Computed values

formula & space group & case & measured & theory & volume [Å³/atom] \\
\hline
TiMoN2 & Imm2 & under biaxial strain of -2.4% in the (001) plane & - & DFT (PBE) & 9.5 \\
HfZrSiN3 & I4mm & - & - & DFT (PBEsol) & 10.6 \\
rocksalt lithium chloride & - & - & volume 17.00 Å³/atom (diffraction) & PET-OMat-S (machine-learned potential) & 17.0 \\
Zr2HfC3 & I4/mmm & - & - & DFT (PBEsol) & 12.6 \\
TiWIrAl & F-43m & - & - & optB88-vdW & 15.0 \\
diamond-cubic Ge & Fd-3m & - & volume 22.64 Å³/atom (298 K, diffraction) & DFT (PBEsol) & 22.8 \\
Cu3Au-type PtCu3 & - & under 1.5 GPa pressure & - & MEAM (force field) & 12.6 \\
B6O & R-3m & -2% biaxial strain in the (0001) plane & unstrained B6O (R-3m): volume 7.34 Å³/atom (diffraction) & PET-OMAD-S (machine-learned potential) & 7.0 \\
scandium(III) bromide & Pm-3m & - & - & MS2 & 36.8 \\
CaBGeH & P3m1 & - & - & DFT (LDA) & 12.7 \\
Nb2Mo & P-3m1 & - & - & DFT (PBE) & 17.2 \\
Ta3Mo & P4/mmm & - & - & DFT (PBEsol) & 17.0 \\
ordered Si0.5Ge0.5 & Pmma & - & - & DFT (PBE) & 22.1 \\
hexagonal molybdenum monophosphide & - & - & volume 14.35 Å³/atom (diffraction) & SevenNet-0 (machine-learned potential) & 14.6 \\
C54 titanium disilicide & Fddd & - & volume 14.14 Å³/atom (diffraction) & DFT (PBEsol) & 13.8 \\
LiAg3Br4 & Pm-3m & - & - & PET-OMAD-S (machine-learned potential) & 22.5 \\
TiAgNiAl & P4mm & - & - & MACE-MPA-0 (machine-learned potential) & 14.9 \\
half-Heusler ScPdSb & - & - & - & DFT (r2SCAN) & 21.3 \\
B2 ScRu & Pm-3m & under biaxial strain of -0.5% in the (001) plane & unstrained ScRu (Pm-3m): volume 16.43 Å³/atom (diffraction) & PET-MAD-S 1.6 (machine-learned potential) & 16.2 \\
InAlP2 & P3m1 & - & - & RPBE & 24.0 \\
NbWCN & P3m1 & - & - & revPBE & 10.9 \\
wurtzite ZnS & P63mc & +2.4% uniaxial strain along [0001] & unstrained ZnS (P63mc): volume 19.81 Å³/atom (diffraction) & DFT (PBEsol) & 19.4 \\
B2 CdAg & - & - & volume 18.46 Å³/atom (diffraction) & PBE+D3(BJ) & 18.4 \\
NbZrTi2N4 & P4/mmm & - & - & DFT (r2SCAN) & 10.6 \\
LuPd2Si2 & I4/mmm & - & - & PET-OMAD-S (machine-learned potential) & 16.3 \\
Ga4P3N & P-43m & - & - & DFT (PBEsol) & 17.6 \\
aluminium arsenide & - & ε_[110] = +1.5%, uniaxial & unstrained AlAs (F-43m): volume 22.67 Å³/atom (diffraction) & SevenNet-l3i5 (machine-learned potential) & 23.7 \\
gallium mononitride & - & ε_[0001] = -2%, uniaxial & unstrained GaN (P63mc): volume 11.52 Å³/atom (diffraction) & GFN1-xTB (tight binding) & 12.8 \\
cubic cadmium difluoride & - & under 2.5 GPa pressure & CdF2 (Fm-3m) at ambient pressure: volume 13.03 Å³/atom (diffraction) & PET-OMAD-S (machine-learned potential) & 12.8 \\
sodium hexafluorophosphate & Fm-3m & under biaxial strain of +1.5% in the (001) plane & unstrained NaPF6 (Fm-3m): volume 13.79 Å³/atom (diffraction) & vdW-DF-C09 & 14.7 \\
B2PSb & R3m & under biaxial strain of +1% in the (0001) plane & - & revPBE+D3(BJ)+SOC & 14.6 \\
Ti4V2CN & P-3m1 & - & - & SevenNet-0 (machine-learned potential) & 13.4 \\